Calculated properties

| Crystal | Symmetry | System | Functional | Remark | Result | experimental value |
|---|---|---|---|---|---|---|
| C4Cl3CoO4Si | #146 | +0.75% uniaxial strain along [11-20] | r2SCAN+D3(BJ) | - | calculated min. direct gap 4.165 eV | - |
| Na2TlPS4 | #121 | - | HSE | - | calculated min. direct gap 3.905 eV | - |
| KClF6 | R-3m | - | DSH | - | calculated min. direct gap 7.149 eV | - |
| Sn3O4 | #14 | - | HSEsol | - | calculated min. direct gap 2.724 eV | - |
| ordered GeSe0.5Te0.5 | - | two-dimensional structure | N12-SX | doubtful: it relaxed to a cell whose proportions differ from the given one's by over 8% | calculated min. direct gap 1.299 eV | - |
| bcc Ar | #229 | - | HSE06+D3 | - | calculated min. direct gap 10.15 eV | Ar (Fm-3m): band gap 14.2 eV (exciton series limit in absorption and reflection) |
| KLaSn2O6 | #123 | - | LDA | - | calculated min. direct gap 2.000 eV | - |
| GeSi5 | #42 | on the lattice of SnSi5 | r²SCAN | - | calculated min. direct gap 0.482 eV | - |
| WSBr2I2 | #1 | - | HSE | - | calculated min. direct gap 1.412 eV; hole eff. mass (directional harmonic avg.) 3.705 m₀ | - |
| SnO | Pmn21 | +3.6% shear strain between [001] and [010] | HSE06+D3(BJ) | - | calculated min. direct gap 2.749 eV; hole eff. mass (directional harmonic avg.) 0.661 m₀ | unstrained SnO (P4/nmm): smallest direct gap 2.5 eV |
| Ag4Hf2Se5S | Pm | - | GGA-PBEsol | - | calculated min. direct gap 0.702 eV | - |
| SnGe2SiO8 | #65 | +0.8% uniaxial strain along [010] | mBJ | - | calculated min. direct gap 3.583 eV | - |
| C6H16Ga2Cl4N2 | P-1 | - | HSE06+D3 | - | calculated min. direct gap 6.427 eV | - |
| Zn3Pb5S8 | #6 | - | HSE | - | calculated min. direct gap 2.170 eV | - |
| GeI4 | I-42m | - | HSE06+D3 | - | calculated min. direct gap 3.032 eV | - |
| ZrS2O8 | #12 | on the lattice of PtS2O8 | DD-PBE0 | - | calculated min. direct gap 6.997 eV; median energy of optical transitions 14.76 eV | - |
| BiNbO4 | #141 | - | MS0 | - | calculated min. direct gap 3.527 eV | BiNbO4 (P-1): band gap 3.36 eV (powder, diffuse reflectance) |
| In2Al2BP5 | #8 | +2.4% biaxial strain in the (010) plane, other dimensions held | GW (G0W0 from r2SCAN) | - | calculated min. direct gap 1.623 eV | - |
| Pb2CdCl6 | #162 | - | HSE | - | calculated min. direct gap 4.061 eV | - |
| Ba2PH | P4/nmm | - | evGW0@r2SCAN | - | calculated min. direct gap 1.443 eV | - |
| Pb3SnMgTe5 | #160 | -2% uniaxial strain along [11-20] | HSE | - | calculated min. direct gap 0.997 eV | - |
| Mg7Se5Te2 | #160 | - | SCAN | - | calculated min. direct gap 2.162 eV | - |
| Cu2CdGeS2Se2 | #5 | - | LDA | doubtful: the gap is so narrow that the bands may be crossed or inverted | calculated min. direct gap 0.029 eV | - |
| Al2Se3S2 | Cm | - | HSE | - | calculated min. direct gap 2.978 eV; Hill shear modulus 20.40 GPa; Hill-averaged Young's modulus 43.41 GPa; Voigt-Reuss-Hill Poisson ratio ν_VRH 0.064; vL (polycrystal) 3.537 km s⁻¹; aggregate shear-wave velocity VS 2.414 km s⁻¹ | - |